With GFN1-xTB (tight binding), we obtain for orthorhombic Ti4MoCN4 (Imm2, no. 44) an atomic volume of 9.3 Å^3/atom. With PBE+D3(BJ), we obtain for monoclinic In8Te2Se5S (Pm, no. 6) an atomic volume of 30.7 Å^3/atom. With PBE+D3(BJ), we obtain for trigonal WMoSe3Te (P3m1, no. 156) an atomic volume of 20.7 Å^3/atom. With PBEsol, we obtain for rhombohedral NiCu2Al (R-3m, no. 166) (+0.75% uniaxial deformation along [0001]) an atomic volume of 12.0 Å^3/atom. Calculations on WMo5 (C2/m) (+1% biaxial strain in the (100) plane) with EAM (force field) yield an atomic volume of 15.9 Å^3/atom. Calculations on monoclinic Al2GeSiO7 (Cm, no. 8) ((001) plane strained biaxially by -0.75%) with PBEsol yield an atomic volume of 10.4 Å^3/atom. Calculations on AlBAs2 (R3m) with PET-OMat-S (machine-learned potential) yield an atomic volume of 18.7 Å^3/atom. Experimentally, PdCu (Pm-3m) has a volume of 13.34 Å³/atom (diffraction). Calculations on B2 PdCu with PBEsol yield an atomic volume of 13.0 Å^3/atom. Experiment gives BaBiO3 (C2/m) a volume of 16.51 Å³/atom (diffraction). Calculations on BaBiO3 (Pm-3m) (started as Pm-3m) with MACE-MPA-0 (machine-learned potential) yield an atomic volume of 17.3 Å^3/atom. With PBEsol, we obtain for tetragonal Th3Al2 (P4/mbm, no. 127) an atomic volume of 26.4 Å^3/atom. Measurements on unstrained TiFeO3 (R-3) find a volume of 10.53 Å³/atom (diffraction). With PBE, we obtain for ilmenite TiFeO3 (R-3) (+3% biaxial strain in the (0001) plane) an atomic volume of 10.9 Å^3/atom. Calculations on orthorhombic ZrSn2GeO8 (Cmm2, no. 35) with SevenNet-0 (machine-learned potential) yield an atomic volume of 12.0 Å^3/atom. Calculations on hexagonal Ni4GeSi (P-6m2, no. 187) (P = 9 GPa) with PBE yield an atomic volume of 11.0 Å^3/atom. With PET-MAD-S 1.6 (machine-learned potential), we obtain for monoclinic TaNbBi2O10 (Pm, no. 6) an atomic volume of 15.0 Å^3/atom. With SevenNet-0 (machine-learned potential), we obtain for cubic VFe2Hf (Fm-3m, no. 225) an atomic volume of 13.8 Å^3/atom. In experiments on NaNbO2 (P63/mmc), the volume is 11.01 Å³/atom (diffraction). With PBEsol, we obtain for NaNbO2 (P63/mmc) an atomic volume of 10.8 Å^3/atom. Calculations on tetragonal W3MoO12 (P4/mmm, no. 123) with PET-OMat-S (machine-learned potential) yield an atomic volume of 14.2 Å^3/atom. In experiments on Mo2B (I4/mcm), the volume is 12.15 Å³/atom (diffraction). With SevenNet-l3i5 (machine-learned potential), we obtain for tetragonal Mo2B an atomic volume of 12.3 Å^3/atom. With r²SCAN, we obtain for orthorhombic RbLuTi2O6 (Amm2, no. 38) an atomic volume of 12.1 Å^3/atom. Calculations on monoclinic TaNb7C8 (P2/m, no. 10) ((001) plane strained biaxially by -1%) with PET-OMat-S (machine-learned potential) yield an atomic volume of 11.3 Å^3/atom. Calculations on orthorhombic FeCoPtNi (Pmm2, no. 25) (-0.8% uniaxial deformation along [010]) with PBEsol yield an atomic volume of 11.9 Å^3/atom. With r²SCAN, we obtain for trigonal Mn2NiO3 (P-3m1, no. 164) an atomic volume of 10.1 Å^3/atom. With PET-OMAD-S (machine-learned potential), we obtain for rhombohedral VNbCN (R3m, no. 160) an atomic volume of 9.8 Å^3/atom. With PET-MAD-S 1.6 (machine-learned potential), we obtain for orthorhombic Ga4AlAs4Sb (Imm2, no. 44) (-1.2% uniaxial deformation along [001]) an atomic volume of 23.9 Å^3/atom. With PET-OMAD-S (machine-learned potential), we obtain for trigonal YLuGaN3 (P3m1, no. 156) an atomic volume of 12.1 Å^3/atom. Calculations on tetragonal Sr2TiNbO6 (P4/mmm, no. 123) (+2.4% uniaxial deformation along [110]) with PET-MAD-S 1.6 (machine-learned potential) yield an atomic volume of 12.7 Å^3/atom. With rigid-ion Morse (force field), we obtain for monoclinic MgZn6O7 (C2/m, no. 12) (+2.4% uniaxial deformation along [010]) an atomic volume of 9.2 Å^3/atom. Measurements on TiSi2 (Fddd) find a volume of 14.14 Å³/atom (diffraction). With MACE-MPA-0 (machine-learned potential), we obtain for C54-TiSi2 an atomic volume of 14.0 Å^3/atom. Calculations on orthorhombic Li2MnCl4 (Fmmm, no. 69) ((001) plane strained biaxially by +1.5%) with MACE-MPA-0 (machine-learned potential) yield an atomic volume of 20.5 Å^3/atom. Calculations on tetragonal Sc4AlN5 (I4/mmm, no. 139) (-2% uniaxial deformation along [100]) with PBE yield an atomic volume of 10.8 Å^3/atom. With r²SCAN, we obtain for rhombohedral Hf3VC2N2 (R3m, no. 160) an atomic volume of 11.2 Å^3/atom. Calculations on tetragonal GeSc2Te4 (I-4m2, no. 119) with PET-OMat-S (machine-learned potential) yield an atomic volume of 29.5 Å^3/atom.